Simulation summary

When Fe13Si2 (P-1) is calculated with derived from a Pourbaix diagram (r2SCAN, with tabulated energies of ions and oxides), the largest driving force per Fe atom to decompose in water at pH 0 from −0.2 to 0.2 V is 2.31 eV.